DFT results

HSEsol predicts that MgAl<sub>2</sub>Se<sub>4</sub> in P3m1, #156 has a computed smallest direct band-gap energy E<sub>g</sub>,dir of 0.52 eV, a density of 4.04 g/cm3 and an energy relative to the most stable decomposition products of 39 meV per atom.
HSE gives columbite TiO<sub>2</sub> a computed smallest direct band-gap energy E<sub>g</sub>,dir of 4.25 eV. As measured, TiO2 (anatase, I41/amd) has a smallest direct gap of 3.5 eV.
HSE gives ScPdP in F-43m, #216 a computed smallest direct band-gap energy E<sub>g</sub>,dir of 1.46 eV.
HSEsol gives Cd<sub>4</sub>Br<sub>3</sub>Cl<sub>5</sub> in Pm, #6 a computed smallest direct band-gap energy E<sub>g</sub>,dir of 4.30 eV, a density of 4.20 g/cm3 and an energy relative to the most stable decomposition products of 2 meV per atom.
r2SCAN+U predicts that Be<sub>2</sub>Ni<sub>3</sub>F<sub>13</sub> in P-1, #2 has a computed smallest direct band-gap energy E<sub>g</sub>,dir of 0.52 eV.
HSE06+D3 gives Tl<sub>2</sub>Hg<sub>3</sub>S<sub>4</sub> in C2/c, #15 a computed smallest direct band-gap energy E<sub>g</sub>,dir of 2.35 eV, a computed E<sub>g</sub> (with SOC) of 2.16 eV, a density of 8.53 g/cm3 and an energy relative to the most stable decomposition products of -9 meV per atom. Measurements on it find an optical gap of 2.05 eV (at an unstated temperature).
HSE gives IrSi<sub>3</sub>BAs<sub>4</sub> in P1, #1 a computed smallest direct band-gap energy E<sub>g</sub>,dir of 2.25 eV.
HSE predicts that CsVF<sub>6</sub> in Cmc2<sub>1</sub>, #36 has a computed smallest direct band-gap energy E<sub>g</sub>,dir of 5.17 eV.
HSE predicts that CaCdO<sub>2</sub> in Pmmm, #47 has a computed smallest direct band-gap energy E<sub>g</sub>,dir of 2.74 eV, a density of 5.73 g/cm3 and an energy relative to the most stable decomposition products of 8 meV per atom. In experiments on Cd0.5Ca0.5O (alloy, Fm-3m), the optical gap is 2.83 eV.
HSE gives Li12O5(O2) in Cmmm a computed smallest direct band-gap energy E<sub>g</sub>,dir of 5.81 eV.
HSE predicts that NaAgI<sub>2</sub> in I4<sub>1</sub>/amd, #141 has a computed smallest direct band-gap energy E<sub>g</sub>,dir of 3.85 eV.
r²SCAN predicts that LiCrTc<sub>2</sub>O<sub>6</sub> in R3, #146 has a computed smallest direct band-gap energy E<sub>g</sub>,dir of 1.39 eV.